Computed values

Task: estimate the PBEsol result for rhombohedral AuVO2 [R-3m, rhombohedral] (treated as non-magnetic) (remark: doubtful: it includes the strain energy of another functional's geometry).
Answer: energy difference E − EFM (reference initialized as FM) 49.97 meV per V atom

Task: estimate the revPBE result for monoclinic LaScSi2O7 [C2, monoclinic] (in the LaLuSi2O7 lattice).
Answer: CBM effective mass 2.91 m₀

Q: What does PET-OMat-S (machine-learned potential) give for rhombohedral Hf2Ti2N3 [R3m, rhombohedral]?
A: The mean atomic volume is 12.1 Å3/atom.

Q: What does PBE give for ZrTiInN [P-6m2] (-0.75% biaxial strain in the (0001) plane)?
A: The mean atomic volume is 16.0 Å3/atom.

Task: estimate the HSE06 result for cubic Ga4Sb3P [P-43m, cubic] (in the In4Sb3P lattice).
Answer: computed bandgap energy 0.00 eV

Q: What does HSEsol give for Pb2SSe [R-3m]?
A: The computed min. direct gap is 0.633 eV.
When PbS0.5Se0.5 (alloy, Fm-3m) is measured, the band gap is 0.33 eV (300 K).

Q: What does LDA give for InGaS2 [P-6m2]?
A: The computed bandgap energy is 0.76 eV.

Task: estimate the PBE result for orthorhombic TaZr2NbSi4 [Pmmm, orthorhombic].
Answer: average DOS within approximately ±0.2 eV of the Fermi level 0.484 states/eV per atom

Q: What does GLLB-SC give for hexagonal Ga2PCl [P-6m2, hexagonal]?
A: The CBM effective mass is 0.55 m₀.

Task: estimate the PET-MAD-S 1.6 (machine-learned potential) result for tetragonal In4Ga3AlN8 [P-4, tetragonal].
Answer: formation energy per atom -0.47 eV per atom

Q: What does PBE give for orthorhombic K2VPbAs2 [Ibam, orthorhombic]?
A: The magnetization M is 0.21 μB per atom.

Q: What does PBEsol give for monoclinic SrCu2N2 [P2/m, monoclinic]?
A: The length of lattice vector a is 4.056 Å, the unit cell dimension b is 3.308 Å, the unit-cell edge length c is 5.391 Å, the mass per unit volume is 5.895 g cm⁻³, the mean NN distance is 2.030 Å and the β (conventional cell) is 109.0 °.

Q: What does PET-OMat-S+D3(BJ) (machine-learned potential) give for Cu2HgSiTe4 [Aem2]?
A: The B0 is 54 GPa.

Q: What does GW (G₀W₀@PBE) give for cubic perovskite CaHfO3 [Pm-3m, cubic]?
A: The computed bandgap energy is 5.06 eV.

Q: What does r2SCAN give for monoclinic CuZr [Cm, monoclinic] (biaxially strained by +1% in the (001) plane)?
A: The length of lattice vector a is 6.636 Å, the unit cell dimension b is 8.314 Å, the unit-cell edge length c is 5.202 Å, the mass per unit volume is 7.336 g cm⁻³, the mean NN distance is 2.638 Å and the shortest center-to-vertex distance in the Zr coordination polyhedron is 2.646 Å.
In the lab, unstrained CuZr (amorphous, metallic glass) shows a density of 7.33 g/cm³.

Q: What does PBE give for 15R-ZnS?
A: The computed bandgap energy is 2.04 eV.
When ZnS (F-43m) is measured, the band gap is 3.7 eV (295 K, optical transmission).

Task: estimate the PBEsol result for tetragonal Mn2Cu3 [I4/mmm, tetragonal].
Answer: length of lattice vector a 2.998 Å, unit-cell edge length c 13.66 Å, mass per unit volume 8.128 g cm⁻³, mean NN distance 2.511 Å, shortest center-to-vertex distance in the Mn coordination polyhedron 2.516 Å and first-shell Mn bond distance (max.) 2.998 Å

Q: What does mBJ give for Cu2CoSnS4 [Fmm2]?
A: The magnetization M is 0.00 μB per atom.

Q: What does PET-OMat-S (machine-learned potential) give for tetragonal BAlSb2 [P-4m2, tetragonal]?
A: The B0 is 67 GPa.

Q: What does PBEsol give for orthorhombic Hf2WVO8 [Cmmm, orthorhombic]?
A: The average DOS within approximately ±0.4 eV of the Fermi level is 0.469 states/eV per atom, the spin polarization P close to the Fermi level is 66.18 % and the highest spin magnetic moment among all atomic sites is 1.960 Bohr magnetons.

Task: estimate the PBE result for orthorhombic CuGe2N3 [Cmc21, orthorhombic] ((001)-plane biaxial strain: -2.4%, cell clamped out of plane) (remark: doubtful: the gap is so narrow that the bands may be crossed or inverted).
Answer: computed min. direct gap 0.237 eV

Q: What does LDA give for Hg5Se4Te [I-4m2]?
A: The mean atomic volume is 29.2 Å3/atom.

Q: What does PET-OMAD-S (machine-learned potential) give for orthorhombic TaNb2P3 [Fdd2, orthorhombic]?
A: The arithmetic mean of the Voigt and Reuss shear moduli is 98.54 GPa, the polycrystalline Young's modulus (Hill) is 251.0 GPa and the E − E(Cc ordering) is -0.451 meV per atom.

Q: What does rev-vdW-DF2 give for monoclinic CoPdNi2Si8 [Cm, monoclinic] (biaxially strained by +0.8% in the (001) plane)?
A: The average DOS within approximately ±0.4 eV of the Fermi level is 0.220 states/eV per atom.

Task: estimate the r2SCAN+D4 result for wurtzite HgSe [P63mc] (remark: doubtful: it includes the strain energy of another functional's geometry).
Answer: formation energy per atom -0.22 eV per atom
As measured, HgSe (α, F-43m) has a formation enthalpy of -60 kJ/mol (298.15 K, third-law evaluation, gas flow vapour pressure).

Task: estimate the r2SCAN+rVV10 result for akimotoite (MgSiO3) (ε_[0001] = +1%, uniaxial).
Answer: strain energy per atom 0.973 meV per atom and uniaxial normal stress (compression negative) 3.551 GPa

Task: estimate the HSE06@PBE result for trigonal Te2MoO9 [P-3m1, trigonal] (at p = 3 GPa).
Answer: computed min. direct gap 2.561 eV

Task: estimate the PBE+U result for orthorhombic NaGdTiO4 [Pbcm, orthorhombic].
Answer: formation energy per atom -3.35 eV per atom

Q: What does MACE-MPA-0 (machine-learned potential) give for monoclinic AuCuCd4Sn4 [C2, monoclinic]?
A: The mean atomic volume is 24.2 Å3/atom.

Task: estimate the PBE0@PBE result for Pd3Nb2Se8 [Pbam].
Answer: computed min. direct gap 1.855 eV

Task: estimate the PW91 result for orthorhombic CaZn2Cu3 [Cmmm, orthorhombic] (ε_[100] = +3%, uniaxial).
Answer: mean atomic volume 16.4 Å3/atom

Task: estimate the PBE result for monoclinic In4Al2P3Sb3 [Cm, monoclinic] (ε_[100] = +1.2%, uniaxial).
Answer: computed bandgap energy 0.00 eV